Calculated properties

CsLiCdTe2 in Cccm / r²SCAN+rVV10 / cell volume per atom: 33.6 Å³/atom
arsenic triselenide in C2 / HSE06+D3 / cell volume per atom: 24.2 Å³/atom [observed: As2Se3 (P21/c): volume 25.93 Å³/atom (diffraction)]
Ta3Au2C in P3m1 / r2SCAN meta-GGA / cell volume per atom: 16.0 Å³/atom
ReAu11Bi6Sb12Te6 in P3 / r2SCAN meta-GGA / cell volume per atom: 26.4 Å³/atom
Co2Pt9 in I4/mmm / r2SCAN meta-GGA / cell volume per atom: 14.6 Å³/atom
Ca25NiS24 in Immm / r2SCAN meta-GGA / cell volume per atom: 23.1 Å³/atom
Zn8In7AlS16Cl8 in P2 / HSE06 hybrid DFT / cell volume per atom: 25.0 Å³/atom
TbNiGa4 in Cmcm / r2SCAN meta-GGA / cell volume per atom: 16.8 Å³/atom
magnesium ditelluride in Pbca / r²SCAN+rVV10 / cell volume per atom: 29.6 Å³/atom [observed: MgTe2 (Pa-3): volume 28.89 Å³/atom (diffraction)]
V3Re4N5 in P-6m2 / r2SCAN meta-GGA / cell volume per atom: 10.0 Å³/atom
Pd6Ga2Al5 in R-3m / r2SCAN meta-GGA / cell volume per atom: 14.9 Å³/atom
3R-silver aluminate / r²SCAN+rVV10 / cell volume per atom: 10.9 Å³/atom [observed: AgAlO2 (P63/mmc): volume 11.09 Å³/atom (diffraction)]
BaRu2Sb2 in I4/mmm / r²SCAN+rVV10 / cell volume per atom: 24.1 Å³/atom
TlCaSn2(SO4)6 in R3 / r²SCANh / cell volume per atom: 14.4 Å³/atom
LiPt4Sn7 in P-43m / r2SCAN meta-GGA / cell volume per atom: 21.9 Å³/atom
silver bifluoride in I4/mcm / r2SCAN meta-GGA / cell volume per atom: 11.0 Å³/atom
SrCo2F6 in Cm / r2SCAN meta-GGA / cell volume per atom: 13.9 Å³/atom
mercury tungstate in Pca21 / r²SCAN+rVV10 / cell volume per atom: 13.6 Å³/atom [observed: HgWO4 (C2/c): volume 13.47 Å³/atom (295 K, diffraction)]
Mg2NiIn8 in P4/mmm / r2SCAN meta-GGA / cell volume per atom: 22.8 Å³/atom
lithium bromide in F-43m / r²SCAN+rVV10 / cell volume per atom: 24.5 Å³/atom [observed: LiBr (Fm-3m): volume 20.81 Å³/atom (diffraction)]
ZrNbRu2 in Fm-3m / r2SCAN meta-GGA / cell volume per atom: 16.5 Å³/atom
B6Sb in R-3m / r2SCAN meta-GGA / cell volume per atom: 10.3 Å³/atom
Zr2CuN in P63/mmc / r2SCAN meta-GGA / cell volume per atom: 15.5 Å³/atom
magnesium aluminate in R3m / HSE06 hybrid DFT / cell volume per atom: 9.4 Å³/atom [observed: MgAl2O4 (Fd-3m): volume 9.45 Å³/atom (diffraction)]